compound  space group  system  theory  remark  calculated electronic band gap [eV]  measured
AlGa7N8  P3m1  -  TM  -  2.2  -
Ti5Ge  Cmmm  -  HSE  -  0.0  -
CuAgZnSiSTe3  P1  -  HSE  -  1.2  -
CsPdI3  C2/m  -  HSE  -  2.2  -
ordered Hg0.2Mg0.8S0.4Te0.6  R3m  -  r²SCAN  -  0.9  -
Al4Se3S3  Cm  -0.5% uniaxial strain along [001]  revPBE0  -  3.1  -
Sr2BaPbTe4  P2/m  -  evGW@r²SCAN  -  2.9  -
MgHg2ZnTe4  Pmm2  -  r²SCAN+rVV10+SOC  -  0.6  -
TaCu3  P4/mmm  on the lattice of FeCu3  GGA-PBEsol  -  0.0  -
In3Al2N3P2  Cm  -  TASK  -  0.6  -
B20 RuGe  P213  -  BEEF-vdW  doubtful: the gap is so narrow that the bands may be crossed or inverted  0.1  band gap 0.15 eV (B20 cubic, ceramic, electrical resistivity)
Rb2ZnGeTe4  I-42m  -  HSE  -  1.4  -
Zr2SnS2Se4  P3m1  -2.4% uniaxial strain along [11-20]  HSE06+D3(BJ)  -  0.5  -
AuBiTe2  R-3m  on the lattice of InBiTe2  HSE  -  0.0  -
FrTl2TaO4  I-42m  -  mBJ  -  2.2  -
RuPdCuGa  Pmmm  -  HISS  -  0.0  -
Pd5Ge7  I4mm  -  HSE03  -  0.0  -
LaScSb  I4/mmm  -  HSE  -  0.0  -
MgAl2GeN4  I-42m  +3% biaxial strain in the (100) plane, other dimensions held  r²SCAN  -  3.4  -
Sr3Ti2HfO9  P-3m1  -  GGA-PBEsol  -  2.3  -
NbWTiO9  P3m1  -  GGA-PBEsol  doubtful: the cell isn't fully relaxed  0.0  -
ordered Zr0.5Ti0.5Br4  P2  on the lattice of HfZrBr8  B3LYP+SOC  -  3.3  -
Nb2CuCS2  P3m1  at 5 GPa  GGA-PBEsol  -  0.0  -
Mg5Cu3  Cmmm  -  HSE  -  0.0  -